First-principles data

Al2InN3 [Immm]; PBE; Debye temperature (elastic) 727.9 K
Sn2GeSi [P-4m2]; LDA; Debye temperature (elastic) 308.1 K
CdZnSe2 [P3m1]; Stillinger-Weber (force field); Debye temperature (elastic) 263.9 K
ordered InP0.5As0.25Sb0.25 [Pm]; r2SCAN (remark: doubtful); Debye temperature (elastic) 249.6 K
Cd5MgS3Se3 [P3m1]; r2SCAN; Debye temperature (elastic) 208.6 K
In6P2As3Sb [Cm]; PET-OMAD-S (machine-learned potential); Debye temperature (elastic) 234.7 K
MoSb [P-6m2]; PBE; Debye temperature (elastic) 348.2 K
SiGe [Pmma]; PET-OMat-S (machine-learned potential); Debye temperature (elastic) 434.9 K
In6P5As [C222]; GFN1-xTB (tight binding); Debye temperature (elastic) 248.8 K
InAl2As3 [P3m1]; PBE; Debye temperature (elastic) 317.6 K
BaTiS3 [R3m]; MACE-MPA-0 (machine-learned potential); Debye temperature (elastic) 252.3 K
Cs2Ag2TiSe4 [P4_2/mcm]; PBEsol; Debye temperature (elastic) 173.6 K
LiSbS2 [R-3m]; PBE+D3; Debye temperature (elastic) 338.7 K
ordered Hg0.25Mg0.75S0.5Se0.5 [Cmm2]; PBEsol; Debye temperature (elastic) 225.3 K
BaSnO3 [Cmmm], on the lattice of PbSnO3; PBE; Debye temperature (elastic) 498.3 K [observed: unstrained BaSnO3 (Pm-3m): Debye temperature 522 K (polycrystal, 95% dense, from elastic constants, ultrasonic pulse-echo sound speeds)]
Heusler Co2MnGa [Fm-3m]; r2SCAN; Debye temperature (elastic) 499.2 K [observed: Debye temperature 360 K (L21 full Heusler, single crystal, calorimetric, specific heat)]